With rev-vdW-DF2, we obtain for PtMoSeTe$_{3}$ in P3m1 a formation energy of -0.20 eV atom⁻¹.

With DFT-PBEsol, we obtain for Ga$_{2}$AlAs$_{2}$Sb in P3m1 a formation energy of -0.25 eV atom⁻¹.

With PBE+D4, we obtain for copper monoselenide in F-43m a N(E) within ~0.2 eV of E$_{F}$ of 0.811 states/eV per atom, a mean carrier speed at the Fermi energy of 5.255 10⁵ m/s, a Hill-averaged shear modulus G$_{H}$ of 9.33 GPa, a Hill-averaged Young's modulus of 26.93 GPa, an elastic tensor component C$_{11}$ of 84.15 GPa and an elastic tensor component C$_{12}$ of 75.15 GPa.

Calculations on CoAg in P4/nmm with DFT-r2SCAN (remark: doubtful: it includes the strain energy of another functional's geometry) yield a formation energy of 0.22 eV atom⁻¹.

Calculations on a sheet of TiSnSSe$_{3}$ (-1% uniaxial strain along a shortest lattice vector) with DFT (LDA) yield a strain energy E$_{s}$ of 0.909 meV/atom and a σ$_{2D}$ (uniaxial, tensile positive) of -0.712 N/m.

Calculations on AuPdGa2 in Fm-3m with MACE-MPA-0 (machine-learned potential) yield a formation energy of -0.29 eV atom⁻¹.

With DFT-PBEsol, we obtain for cassiterite (stannic oxide) (-1.5% uniaxial strain along [001]) an atomic volume of 12.1 A^3/atom. In experiments on unstrained SnO2 (P42/mnm), the volume is 11.91 Å³/atom (diffraction).

With DFT-PBEsol, we obtain for HgPbSTe in R3m (remark: without LO-TO splitting) a top zone-centre optical mode of 171 cm⁻¹.

With DFT-PBEsol, we obtain for CdHg$_{2}$Zn$_{3}$O$_{6}$ in Cm (+1.5% biaxial strain in the (100) plane) a unit-cell edge length a of 18.39 Å, a lattice parameter b of 3.400 Å, a lattice constant c of 5.498 Å, a density ρ of 7.784 g cm⁻³, a mean nearest-neighbor separation of 2.043 Å and a shortest Cd–X distance (X in the first shell) of 2.163 Å.

Calculations on β-divanadium nitride in P-31m (+1% uniaxial strain along [11-20]) with revPBE yield a N(E) within ~0.2 eV of E$_{F}$ of 0.552 states/eV per atom.

Calculations on RbWN$_{2}$F in P4/mmm with PET-MAD-S 1.6 (machine-learned potential) (remark: without LO-TO splitting) yield a top zone-centre optical mode of 497 cm⁻¹.

Calculations on ZnMn$_{3}$O$_{7}$ in R-3 (-1% biaxial strain in the (0001) plane) with DFT-PBEsol yield a net magnetization of 0.82 Bohr magnetons per atom.

Calculations on ordered TiSe$_{0.5}$S$_{0.5}$ in Imm2 with DFT (LDA) yield a calculated energy band gap of 0.00 eV.

Calculations on cubic perovskite barium ruthenate with DFT-HSE06 yield a largest atomic spin magnetic moment of 1.348 Bohr magnetons.

Calculations on SrFe$_{3}$V$_{4}$O$_{12}$ in C2/m with PBE+U yield a net magnetization of 0.20 Bohr magnetons per atom.

With DFT-PBE, we obtain for InGaO$_{3}$ in R-3 an atomic volume of 11.5 A^3/atom. Experimentally, InGaO3 (P63/mmc) has a volume of 11.42 Å³/atom (diffraction).